Simulation summary

Crystal; Space group; System; Method; Remark; Result; experiment
hexagonal Ni3La2Ge; P-6m2, #187; -; DFT-PBEsol; -; "resistivity times mean free path, ρλ (in the basal plane) 15.73 10⁻¹⁶ Ω m²; resistivity times mean free path, ρλ (along c) 31.14 10⁻¹⁶ Ω m²; Poisson's ratio (Hill average) 0.368; longitudinal speed of sound in a polycrystal 4.227 km/s; transverse speed of sound in a polycrystal 1.933 km/s; elastic Debye temperature 241.4 K"; -
tetragonal In2Au2La; I4/mmm, #139; -; AM05; doubtful: it includes the strain energy of another functional's geometry; formation energy -0.5 eV/atom; -
monoclinic methane; C2/c, #15; at 4 GPa; OFR2; -; computed smallest direct gap 8.178 eV; -
cubic ZnFeMn2; F-43m, #216; -; DFT-r2SCAN; -; volume 14 Å³/atom; -
rhombohedral ZnCd3Se4; R3m, #160; -; DFT-r2SCAN; -; formation energy -0.8 eV/atom; -
4H-zinc monosulfide; -; +3.6% biaxial strain in the (0001) plane; PET-OMat-S (machine-learned potential); -; volume 21 Å³/atom; unstrained ZnS (4-layer polytype, P63mc): volume = 19.81 Å³/atom (diffraction)
TiMo2Al; F-43m; -; DFT (LDA); -; volume 15 Å³/atom; -
tetragonal HgCdSe2; I-42d, #122; -; HISS; -; computed band gap 1.0 eV; -